Ag4FCl3 (P4/mmm), +1% biaxial strain in the (110) plane, other dimensions held by DFT (PBEsol) → electron effective mass 0.28 electron masses
Co2PtNiSi4 (cobalt platinum nickel silicide) (#6), +2.4% axial strain in the [010] direction by GFN1-xTB (tight binding) (remark: doubtful: it relaxed to a cell whose proportions differ from the given one's by over 8%) → energy relative to the unstrained cell 2.080 meV/atom, uniaxial stress, positive in tension 1.762 GPa
ordered Hf0.25Ti0.75Si2 (#21), (001)-plane biaxial strain: -1% by WC → density of states within about 0.4 eV of the Fermi level 0.324 states/eV per atom
LaH3 (Fm-3m), +1% uniaxial strain along [110] by LDA (VWN) (remark: doubtful) → density of states within about 0.2 eV of the Fermi level 0.036 states/eV per atom
In4GaAlN6 (P3m1) by PET-MAD-S 1.6 (machine-learned potential) → formation energy -0.38 eV per atom
SbO2 (#225) by WC → density of states within about 0.2 eV of the Fermi level 0.481 states/eV per atom, mean Fermi velocity 3.792 10⁵ m/s
Nb2TaMoP4 (niobium tantalum molybdenum phosphide) (#187) by MACE-MPA-0 (machine-learned potential) → lowest optical phonon at the zone centre (negative if imaginary) 52.24 cm⁻¹
Mg2CdZn3O6 (magnesium cadmium zinc oxide) (#8) by DFT (PBEsol) (remark: without LO-TO splitting) → highest zone-center phonon 577 cm⁻¹
L12 TaCo3 (#221) by DFT (PBE) → volume 12.0 Å³ per atom; vs measured: volume = 12.36 Å³/atom (diffraction)
RuNiAl2 (P4/mmm), +1% biaxial strain in the (110) plane by DFT (PBEsol) → density of states within about 0.2 eV of the Fermi level 0.355 states/eV per atom, mean Fermi velocity 5.279 10⁵ m/s, energy relative to the unstrained cell 2.898 meV/atom, mean in-plane stress, positive in tension 3.858 GPa
Ru-Rh-Ni-Al compound Ru2RhNiAl4 (#166), uniaxial strain ∥ [0001]: -3%, transverse dimensions constant by DFT (PBE) → mean distance to the nearest neighbour 2.470 Å, shortest distance from Rh to its first shell of neighbours 2.499 Å, longest distance from Rh to its first shell of neighbours 2.573 Å
Ga2AlN3 (P3m1), P3m1 order with 17% unlike pairs by MACE-MPA-0 (machine-learned potential) → formation energy -0.84 eV per atom
GaS (gallium sulfide), 2D slab, in-plane uniaxial ε = +6%, ⊥ shortest lattice translation by PET-OMAD-S (machine-learned potential) → lowest optical phonon at the zone centre (negative if imaginary) 66.82 cm⁻¹
orthorhombic Ba2SiO4 by r²SCAN+D3(BJ) (remark: doubtful) → hole mass (harmonic mean over directions) 3.344 m_e
SrAl2ZrO6 (I-42m) by DFT (PBE) → volume 10.4 Å³ per atom
Cr2CN (P4/mmm) by DFT (PBE) (remark: not the ground state) → elastic constant C12 210.5 GPa, elastic constant C13 124.7 GPa, elastic constant C33 396.2 GPa, elastic constant C44 105.8 GPa, largest spin moment on one atom 1.797 μB
WTiO4 (tungsten titanium oxide) (#31), (001)-plane biaxial strain: +2% by MS2 → density of states within about 0.4 eV of the Fermi level 0.409 states/eV per atom
Co2PtSi6 (cobalt platinum silicide) (#139) by DFT (PBE) → formation energy -0.47 eV per atom
ordered MoSi0.5Ge1.5 (#38) by RPBE → computed band gap 0.00 eV
GeSi3 (C2/m), +1.5% uniaxial strain along [100], other dimensions held by DFT (PBE) → mean distance to the nearest neighbour 2.398 Å, shortest distance from Ge to its first shell of neighbours 2.422 Å, longest distance from Ge to its first shell of neighbours 2.457 Å
LiMoP2O8 (#143) by DFT (PBEsol) (remark: doubtful: it includes the strain energy of another functional's geometry) → formation energy -2.12 eV per atom
Ti4CN3 (#65) by SevenNet-l3i5 (machine-learned potential) → volume 9.8 Å³ per atom
HfSSe (P3m1) by optB88-vdW → lowest optical phonon at the zone centre (negative if imaginary) 108.8 cm⁻¹
Ni-Hg-Pb compound NiHgPb4 (#97) by DFT (PBEsol) → volume 24.6 Å³ per atom